2H-Ag was studied in r²SCAN, where its elastic constant C33 equals 169.3 GPa, its elastic constant C44 equals 26.94 GPa, its Poisson's ratio (Hill average) equals 0.366, its longitudinal speed of sound in a polycrystal equals 3.715 km/s, its transverse speed of sound in a polycrystal equals 1.710 km/s and its elastic Debye temperature equals 221.5 K. When Ag (Fm-3m) is measured, the Poisson's ratio is 0.36 (polycrystal, 298 K), the longitudinal speed of sound is 3.6 km/s (approximate), the transverse speed of sound is 1.61 km/s (polycrystal, 295 K) and the Debye temperature is 225 K (bulk).
Pt$_2$Ag (#164) was studied in r²SCAN, where its elastic constant C33 equals 284.5 GPa, its elastic constant C44 equals 33.40 GPa, its Poisson's ratio (Hill average) equals 0.369, its longitudinal speed of sound in a polycrystal equals 4.047 km/s, its transverse speed of sound in a polycrystal equals 1.841 km/s and its elastic Debye temperature equals 246.5 K.
Within GGA-PBEsol, CePt$_4$ (#139) is found to have an elastic constant C33 of 231.4 GPa, an elastic constant C44 of 33.09 GPa, a highest zone-centre vibration of the computed cell of 205.3 cm⁻¹, a Poisson's ratio (Hill average) of 0.425, a longitudinal speed of sound in a polycrystal of 3.698 km/s and a transverse speed of sound in a polycrystal of 1.333 km/s.
CdTiGa$_2$ (#123) was studied in r²SCAN, where its elastic constant C33 equals 187.8 GPa, its elastic constant C44 equals 44.28 GPa, its Poisson's ratio (Hill average) equals 0.279, its longitudinal speed of sound in a polycrystal equals 4.827 km/s, its transverse speed of sound in a polycrystal equals 2.673 km/s and its elastic Debye temperature equals 346.9 K.